{"compound": "Cs2MgCl4", "space_group": "I4/mmm, tetragonal", "method": "MN12-SX", "theoretical E_g^dir [eV]": 5.663}
{"compound": "Nb3Si5As", "space_group": "C2, monoclinic", "system": "on the lattice of Nb3Ge5As", "method": "PET-OMat-S (machine-learned potential)", "minimum optical phonon frequency ω_min at the Γ point (imaginary modes negative) [1/cm]": 131.0}
{"compound": "Hg6SeSTe4", "space_group": "C2, monoclinic", "method": "r2SCAN", "ΔE_f [eV/atom]": -0.2}
{"compound": "NbCoNiAl", "space_group": "F-43m", "system": "at 3 GPa", "method": "HSE06", "density of states N(E) averaged over approximately E_F ± 0.2 eV [states/eV per atom]": 0.397, "spin polarisation near the Fermi level [%]": -3.70, "max. atomic spin moment m_s [μ_B]": 1.792}
{"compound": "V3Ir5", "space_group": "Amm2", "method": "MACE-MPA-0 (machine-learned potential)", "minimum optical phonon frequency ω_min at the Γ point (imaginary modes negative) [1/cm]": 88.35}
{"compound": "TaV2C2", "space_group": "Immm", "method": "PBEsol", "theoretical bandgap energy [eV]": 0.0}
{"compound": "PdAuZn", "space_group": "I4mm, tetragonal", "method": "AM05", "V/N [Å³/atom]": 15}
{"compound": "SrLiBi", "space_group": "P-6m2, hexagonal", "method": "HSE06", "electron band mass [m0]": 0.52}
{"compound": "ErCoAg", "space_group": "Imma", "system": "on the lattice of ErCoZn", "method": "r2SCAN+SOC", "density of states N(E) averaged over approximately E_F ± 0.2 eV [states/eV per atom]": 0.739, "max. atomic spin moment m_s [μ_B]": 2.654, "max. abs. orbital moment on a single atom [μ_B]": 0.966}
{"compound": "PdIn2", "space_group": "Fm-3m, cubic", "method": "HISS", "theoretical bandgap energy [eV]": 0.0}
{"compound": "Sc2AgC", "space_group": "R-3m, rhombohedral", "method": "PBEsol", "minimum optical phonon frequency ω_min at the Γ point (imaginary modes negative) [1/cm]": 88.13}
{"compound": "Ta2MoGa", "space_group": "P4/mmm, tetragonal", "method": "PET-MAD-S 1.6 (machine-learned potential)", "single-crystal elastic constant C44 [GPa]": 61.55, "Hill-averaged Poisson ratio": 0.327, "longitudinal sound speed in the polycrystalline material [km/s]": 4.358, "isotropic aggregate V_S [km/s]": 2.210, "θ_D from the mean sound velocity [K]": 289.8}
{"compound": "MnCo2Ge", "space_group": "Fm-3m, cubic", "system": "-0.8% uniaxial strain along [111]", "method": "MACE-MPA-0 (machine-learned potential)", "remark": "without LO-TO splitting", "ω_max(Γ) [1/cm]": 238}
{"compound": "BaCu2GaS4", "space_group": "I-42m", "method": "PBEsol", "incompressibility [GPa]": 67}
{"compound": "MoW3Ir2Cu2", "space_group": "C222, orthorhombic", "method": "HSE06", "V/N [Å³/atom]": 14}
{"compound": "TlPO4 (thallium(III) phosphate)", "space_group": "I-4, tetragonal", "method": "HSE06", "remark": "doubtful: it relaxed to a cell whose proportions differ from the given one's by over 8%", "V/N [Å³/atom]": 18, "experiment": "TlPO4 (Cmcm): volume 12.73 Å³/atom (diffraction)"}